Q: What does HSE06 hybrid DFT give for Co3Pt2Ni3 (R-3m) (remark: doubtful: the cell isn't fully relaxed)?
A: The mean density of states in a window of roughly ±0.2 eV centred on E$_{F}$ is 0.461 states/eV per atom, the spin polarisation in the vicinity of the Fermi level is -52.67 % and the highest spin magnetic moment among all atomic sites is 2.182 Bohr magnetons.

Q: What does DFT (PBEsol) give for trigonal Cs$_{3}$Rb$_{3}$Bi$_{2}$ (No. 156)?
A: The cell volume per atom is 52.7 A^3/atom.

Task: estimate the GAM result for hexagonal CaAgSb (No. 187) (remark: doubtful: it relaxed to a cell whose proportions differ from the given one's by over 8%).
Answer: mean density of states in a window of roughly ±0.2 eV centred on E$_{F}$ 0.213 states/eV per atom

Task: estimate the HSE06@PBE result for a nanosheet of AgP$_{2}$BiSe$_{6}$.
Answer: calculated energy band gap 2.36 eV

Task: estimate the HSE06 hybrid DFT result for rhombohedral La$_{4}$Zn$_{2}$Mg (No. 166) (on the lattice of La4Zn2Al).
Answer: mean density of states in a window of roughly ±0.2 eV centred on E$_{F}$ 0.874 states/eV per atom

Q: What does HSE06 hybrid DFT give for K2Cd2STeSe (Cm) (+1.5% biaxial strain in the (001) plane)?
A: The calculated energy band gap is 2.19 eV.

Q: What does r2SCAN meta-GGA give for CrRuP (Pnma) (+1.6% biaxial strain in the (001) plane)?
A: The highest spin magnetic moment among all atomic sites is 3.340 Bohr magnetons, the E$_{strain}$ is 6.673 meV per atom and the avg. in-plane stress (+ = tension) is 5.009 GPa.

Q: What does DFT (PBEsol) give for CoFe7B4 (Amm2) (at 6 GPa)?
A: The lattice parameter along the a axis is 6.979 Å, the unit-cell parameter b is 4.114 Å, the cell parameter along the c axis is 7.011 Å, the density is 8.135 g/cc, the avg. NN distance r$_{NN}$ is 2.088 Å and the minimum first-shell distance around Fe is 2.111 Å.

Task: estimate the HSE06 hybrid DFT result for VAu4 (C2/m) (-2.4% biaxial strain in the (001) plane).
Answer: calculated energy band gap 0.00 eV

Q: What does SevenNet-l3i5 (machine-learned potential) give for trigonal KTlZn$_{2}$Bi$_{2}$ (No. 164)?
A: The lowest Γ-point phonon frequency excluding acoustic modes (imaginary reported as negative) is 25.95 1/cm.

Q: What does SevenNet-l3i5 (machine-learned potential) give for Cs2HgSe2 (C2/m) (remark: doubtful)?
A: The cell volume per atom is 45.9 A^3/atom.
When Cs2HgSe2 (Pbam) is measured, the volume is 39.83 Å³/atom (100 K, diffraction).

Q: What does r2SCAN+rVV10 give for rhombohedral chromium aluminium carbide (No. 160)?
A: The cell volume per atom is 10.9 A^3/atom.